{"formula": "AlRuO4", "sg": "No. 109", "xc": "r²SCAN", "theoretical bandgap [eV]": 0.13}
{"formula": "Ag3NbTe4", "sg": "P-43m", "xc": "HSE", "theoretical bandgap [eV]": 1.64}
{"formula": "Sc2Se2S", "sg": "C2/m", "xc": "G0W0 with spin-orbit coupling", "theoretical bandgap [eV]": 1.87}
{"formula": "Ga36Se35S", "sg": "No. 156", "xc": "HSE06+D3", "theoretical bandgap [eV]": 1.78}
{"formula": "Li4Sr3Si2N6", "sg": "C2/m", "xc": "HSE", "theoretical bandgap [eV]": 3.21}
{"formula": "ZrGe16Si15S48", "sg": "No. 1", "xc": "r²SCAN+D4", "theoretical bandgap [eV]": 2.09}
{"formula": "monoclinic Sr2CaWO6", "measured": "band gap 3.51 eV (double perovskite, powder, optical gap quoted from earlier work)", "xc": "HSE", "theoretical bandgap [eV]": 4.65}
{"formula": "CuSbS3", "sg": "No. 14", "xc": "DD-RSH-CAM with spin-orbit coupling", "theoretical bandgap [eV]": 1.97}
{"formula": "ThOS (thorium oxysulfide)", "sg": "No. 129", "measured": "band gap 2.22 eV (single crystal, single-crystal optical absorption)", "xc": "HSE", "theoretical bandgap [eV]": 2.05}
{"formula": "AgCuAl2Te4", "sg": "No. 82", "xc": "an optimally tuned hybrid with spin-orbit coupling", "theoretical bandgap [eV]": 2.31}
{"formula": "Al2Te3 (aluminium telluride)", "sg": "No. 9", "measured": "Al2Te3 (phase not stated): band gap 2.4 eV", "xc": "HSE", "theoretical bandgap [eV]": 2.14}
{"formula": "Zr3N2", "sg": "No. 166", "xc": "HSE", "theoretical bandgap [eV]": 0.00}